According to HSE06, Na$_{2}$Zn(OH)$_{4}$ in P2$_{1}$/c has a calculated band-gap energy of 5.21 eV.
According to HSE06, Li$_{2}$AgP$_{2}$O$_{7}$ in C2/c has a calculated band-gap energy of 2.39 eV.
According to HSE06, Cs$_{3}$RbOs$_{2}$O$_{8}$ in P$\bar{3}$m1 has a calculated band-gap energy of 2.52 eV.
At the r²SCAN+U level, RaGdFe2O5 in P4/mmm shows a calculated band-gap energy of 0.89 eV.
At the HSE06 level, Am4OBr6 in P63mc shows a calculated band-gap energy of 1.77 eV.
At the HSE06 level, Tl$_{3}$CrSb$_{3}$S$_{8}$ in R$\bar{3}$m shows a calculated band-gap energy of 0.00 eV.
According to HSE06, Tl$_{2}$CdSnCl$_{6}$ in R$\bar{3}$ has a calculated band-gap energy of 3.11 eV.
According to HSE06, NaSCN in Pnma has a calculated band-gap energy of 5.34 eV.
At the HSE06 level, SrTcMnP2 in I-4m2 shows a calculated band-gap energy of 0.00 eV.
According to HSE06, SrNb$_{2}$O$_{6}$ in Pbam has a calculated band-gap energy of 4.12 eV. Measurements on SrNb2O6 (P21/c) find a band gap of 4.18 eV (powder, UV-vis diffuse reflectance absorption edge).
According to HSE06, Rb$_{5}$KH$_{6}$ in C2/m has a calculated band-gap energy of 3.97 eV.
At the HSE06 level, Ni$_{5}$V(PO$_{4}$)$_{6}$ in R3 shows a calculated band-gap energy of 0.85 eV.
At the HSE06 level, Sr$_{3}$CaF$_{8}$ in I4/mmm shows a calculated band-gap energy of 9.05 eV.
At the r²SCAN+rVV10 level, Ba$_{2}$In$_{2}$As$_{3}$ in C2/m shows a calculated band-gap energy of 0.00 eV.
According to HSE06, Fr$_{2}$AlTe$_{3}$O$_{12}$ in R$\bar{3}$m has a calculated band-gap energy of 0.31 eV.
At the HSE06 level, C$_{22}$H$_{28}$CuN$_{2}$O$_{10}$ in P$\bar{1}$ shows a calculated band-gap energy of 3.95 eV.
According to HSE06, PtSnSe in P2$_{1}$3 has a calculated band-gap energy of 0.77 eV.
At the HSE06 level, RbSb(AsO$_{4}$)$_{2}$ in P$\bar{3}$ shows a calculated band-gap energy of 4.42 eV.
According to r2SCAN, AcRuOsSi$_{2}$ in I$\bar{4}$m2 has a calculated band-gap energy of 0.00 eV.
According to HSE06, C$_{8}$H$_{18}$N$_{4}$O$_{3}$ in C2/c has a calculated band-gap energy of 6.26 eV.
At the r2SCAN level, La$_{3}$Rh$_{4}$Ga$_{2}$Si$_{2}$ in Immm shows a calculated band-gap energy of 0.00 eV.
At the HSE06 level, SmCoH$_{6}$ in R$\bar{3}$m (remark: 4f levels left out) shows a calculated band-gap energy of 2.60 eV.
At the HSE06 level, La2CuRhO6 in P21/c shows a calculated band-gap energy of 0.62 eV.
At the HSE06 level, CaEu$_{2}$ReO$_{6}$ in P2$_{1}$/c shows a calculated band-gap energy of 0.10 eV.
At the HSE06 level, K3NaAg2Sb2 in Pm shows a calculated band-gap energy of 1.48 eV.
According to HSE06, rock-salt InP in Fm-3m has a calculated band-gap energy of 0.00 eV. Measurements on InP (sphalerite, F-43m) find a band gap of 1.3 eV.
According to HSE06, CsBiVI6 in P312 has a calculated band-gap energy of 3.03 eV.
At the HSE06 level, CaIn$_{2}$N$_{2}$ in R$\bar{3}$m shows a calculated band-gap energy of 0.00 eV.
According to r²SCAN+rVV10, C14H14CdN4O4 in Iba2 has a calculated band-gap energy of 3.05 eV.
According to r²SCAN+rVV10, Ac4N2S3 in Pnnm has a calculated band-gap energy of 1.41 eV.
At the r2SCAN level, CaCuAl$_{3}$ in I4mm shows a calculated band-gap energy of 0.00 eV.
At the HSE06 level, Fr$_{2}$AgInF$_{6}$ in Fm$\bar{3}$m shows a calculated band-gap energy of 4.11 eV.